When 9R-BaMnO<sub>3</sub> (R-3m) is calculated with r2SCAN+U (remark: without LO-TO splitting), the highest Γ-point phonon frequency is 704 1/cm. Experimentally, BaMnO3 (P63/mmc) has a highest zone-centre phonon of 660 cm⁻¹ (300 K, Raman scattering).
We ran r2SCAN+U on SrNiF<sub>4</sub> (strontium nickel fluoride) (P2<sub>1</sub>/c) (remark: without LO-TO splitting) and found that its highest Γ-point phonon frequency is 515 1/cm.